First-principles data

Calculations on Sn4Hg2S3Te3 (space group Pm) (at 1 gigapascals) with HSE06 yield a volume of 29.1 Å³/atom.
Calculations on PAt3 (space group R-3) (ε_biax = -0.75% in the (0001) plane) with r²SCAN+D3(BJ) yield a volume of 40.6 Å³/atom.
Calculations on LaHfSbO6 (space group P312) (ε_biax = +1% in the (11-20) plane) with LAK yield a volume of 14.8 Å³/atom.
With GGA-PBEsol, we obtain for Ti4CoCu3 (space group Pmm2) a volume of 13.6 Å³/atom.
Calculations on La2Mn2CGe2 (space group C2/m) with GGA-PBEsol yield a volume of 18.0 Å³/atom.
Calculations on VRuPd2 (space group P4/mmm) with GGA-PBEsol yield a volume of 13.7 Å³/atom.
Calculations on Li2PbSnS2Se2 (space group P2) with r²SCAN yield a volume of 24.1 Å³/atom.
Calculations on Pb4SSe2Te (space group P4mm) with r²SCAN yield a volume of 30.5 Å³/atom.
Calculations on CuO (space group Cmce) with r²SCAN yield a volume of 10.3 Å³/atom. Experimentally, CuO (C2/c) has a volume of 10.13 Å³/atom (diffraction).
Calculations on Y2SbO2 (space group I4/mmm) with SevenNet-l3i5 (machine-learned potential) yield a volume of 20.1 Å³/atom.
Calculations on ScO2 (space group I41/amd) with HSE06 yield a volume of 13.9 Å³/atom.
Calculations on Al3B4N7 (space group R3m) (uniaxial strain ε = -0.5% along [11-20]) with PET-MAD-S 1.6 (machine-learned potential) yield a volume of 7.8 Å³/atom.
With PET-MAD-S 1.6 (machine-learned potential), we obtain for Ta4N3 (space group I4/mmm) a volume of 11.8 Å³/atom.
With PET-OMat-S (machine-learned potential), we obtain for Li2Ba2SbBi (space group P-6m2) a volume of 33.2 Å³/atom.
With MACE-MPA-0 (machine-learned potential), we obtain for Au2GaTe3 (space group Cc) a volume of 31.2 Å³/atom.
With PET-MAD-S 1.6 (machine-learned potential), we obtain for SrWF6 (space group C2/m) (remark: doubtful: it relaxed to a cell whose proportions differ from the given one's by over 8%) a volume of 14.1 Å³/atom.